Task: estimate the TM result for Sr2FeO2F2 in I4/mmm.
Answer: total magnetic moment per atom 0.5 μ_B/atom

Task: estimate the HSE03 result for AlTiH6 in R-3 (keeping the CrAlH6 lattice).
Answer: total magnetic moment per atom 0.1 μ_B/atom

Task: estimate the PBEsol result for CoLaSi in P4/nmm.
Answer: total magnetic moment per atom 0.1 μ_B/atom

Q: What does HSE06 give for LaGdGa2Al6 in Amm2?
A: The total magnetic moment per atom is 0.7 μ_B/atom.

Q: What does optB86b-vdW give for Rh2MnSc in P4/mmm?
A: The total magnetic moment per atom is 1.1 μ_B/atom.

Task: estimate the HISS result for MoFr2OCl5 in I4mm.
Answer: total magnetic moment per atom 0.1 μ_B/atom

Task: estimate the WC result for AlNiRuMn in F-43m (+2.25% strain along the [001] axis, no transverse cell relaxation).
Answer: total magnetic moment per atom 1.0 μ_B/atom

Q: What does r²SCAN+rVV10 give for VTe2 in P-3m1?
A: The total magnetic moment per atom is 0.4 μ_B/atom.

Q: What does PBEsol give for Ni7Al in I4/mmm (+0.75% biaxial strain in the (100) plane)?
A: The total magnetic moment per atom is 0.3 μ_B/atom.

Task: estimate the WC result for AlCoMn2 in F-43m (strained +1.5% in shear between [110] and [001]) (remark: doubtful: the run may have ended in a false, metastable or unconverged electronic or spin state).
Answer: total magnetic moment per atom 1.9 μ_B/atom
In the lab, unstrained AlCoMn2 (F-43m) shows a saturation moment per atom of 0.4825 μB (polycrystal, spontaneous magnetisation from isotherms at 2 K up to 10 T).

Q: What does PBEsol+SOC give for Co4AlTi in F-43m?
A: The total magnetic moment per atom is 0.5 μ_B/atom.

Task: estimate the WC result for PtMn2Mo in P4/mmm.
Answer: total magnetic moment per atom 0.5 μ_B/atom

Q: What does HSE06 give for GaNiO3 in P63/mmc?
A: The total magnetic moment per atom is 0.2 μ_B/atom.

Q: What does HSE06 give for GdSiO in C2/m (+2% uniaxial strain along [11-20])?
A: The total magnetic moment per atom is 0.0 μ_B/atom.

Q: What does r²SCAN+rVV10 give for Fe2BC in Amm2?
A: The total magnetic moment per atom is 1.3 μ_B/atom.

Q: What does PBEsol give for MoCo2 in Immm (+1% biaxial strain in the (001) plane)?
A: The total magnetic moment per atom is 0.4 μ_B/atom.

Q: What does PBEsol+SOC give for Ga2Ti2La in I4/mmm?
A: The total magnetic moment per atom is 0.4 μ_B/atom.

Task: estimate the LDA result for Au4Rh3Pt2 in Fmm2.
Answer: total magnetic moment per atom 0.2 μ_B/atom

Task: estimate the SCAN result for FeNaO6Cl in P312.
Answer: total magnetic moment per atom 0.2 μ_B/atom

Q: What does r²SCAN give for Ir3Fe in P4/mmm (biaxially strained by +2.25% in the (001) plane, cell otherwise fixed)?
A: The total magnetic moment per atom is 0.0 μ_B/atom.

Q: What does HSE06 give for GdSeF in P4/nmm (keeping the GdSF lattice)?
A: The total magnetic moment per atom is 2.3 μ_B/atom.

Q: What does HSE12s give for MnBa2TeO6 in Fm-3m (remark: not the ground state)?
A: The total magnetic moment per atom is 0.5 μ_B/atom.

Q: What does r²SCAN give for GaMn2AgTe4 in I-42m (keeping the AgZn2GaTe4 lattice)?
A: The total magnetic moment per atom is 1.2 μ_B/atom.

Q: What does rev-vdW-DF2 give for SnMnIn in P4/nmm?
A: The total magnetic moment per atom is 1.1 μ_B/atom.